Simulation summary

Q: What does r2SCAN+rVV10 give for Mn4F13 (P1, No. 1)?
A: The density is 3.66 g/cm³, the energy above competing phases is 38 meV/atom and the cohesive energy is 4.24 eV/atom.

Q: What does r2SCAN+rVV10 give for Ag5Au3Hg4P8 (Pmm2, No. 25)?
A: The formation energy is -0.07 eV/atom.

Q: What does PBE+U give for NaFeO2 (I-42d, No. 122)?
A: The volume is 13.9 Å³/atom.
When NaFeO2 (Pna21) is measured, the volume is 13.60 Å³/atom (diffraction).

Q: What does r2SCANh give for Ba2(SO3)(SO4) (P2_1/m, No. 11)?
A: The volume is 15.4 Å³/atom.